DFT results

| compound | space group | case | measured | method | remark | highest-frequency Γ mode without LO–TO splitting [cm^-1] |
|---|---|---|---|---|---|---|
| delafossite CuO$_{2}$Sc | R-3m | at 4.5 GPa | - | GGA-PBEsol | without LO-TO splitting | 717 |
| NiB | Pm-3m | - | - | PET-OMat-S (machine-learned potential) | without LO-TO splitting | 317 |
| CoF$_{4}$Ni | Cmmm | - | - | GGA-PBE | without LO-TO splitting | 461 |
| B2 CoFe | Pm-3m | - | - | GGA-PBE | without LO-TO splitting | 240 |
| zinc-blende InP | - | - | highest zone-centre phonon = 306.9 cm⁻¹ (zinc blende (B3), confocal micro-Raman) | GGA-PBEsol | without LO-TO splitting | 299 |
| Br$_{8}$Ca$_{5}$Cl$_{2}$ | P4/n | - | - | PET-MAD-S 1.6 (machine-learned potential) | without LO-TO splitting | 230 |
| GaSn4 | Ccce | - | - | PET-MAD-S 1.6 (machine-learned potential) | doubtful: it relaxed to a cell whose proportions differ from the given one's by over 8%; without LO-TO splitting | 151 |
| PZr | P6$_{3}$/mmc | on the lattice of ZrAs | - | PET-OMat-S (machine-learned potential) | without LO-TO splitting | 326 |
| KLiO$_{6}$Ta$_{2}$ | Pmm2 | - | - | MACE-MPA-0 (machine-learned potential) | without LO-TO splitting | 837 |
| AsBGaN | P-6m2 | -1% uniaxial strain along [11-20] | - | DFT-LDA | without LO-TO splitting | 938 |
| Al$_{4}$SSe$_{2}$Te | P3m1 | - | - | SevenNet-l3i5+D3(BJ) (machine-learned potential) | without LO-TO splitting | 519 |
| Cl$_{8}$Na$_{2}$V$_{3}$ | R-3m | - | - | SevenNet-0 (machine-learned potential) | not the ground state; without LO-TO splitting | 255 |
| ScBN2 | P4/mmm | - | - | GGA-PBE | without LO-TO splitting | 702 |
| L12 TiZn3 | Pm-3m | - | - | PET-OMat-S (machine-learned potential) | without LO-TO splitting | 251 |
| Hg$_{7}$S$_{5}$Se$_{2}$ | R3m | - | - | Stillinger-Weber (force field) | without LO-TO splitting | 345 |
| Al$_{4}$As$_{2}$PSb | Pm | -2% biaxial strain in the (001) plane | - | GGA-PBEsol | without LO-TO splitting | 411 |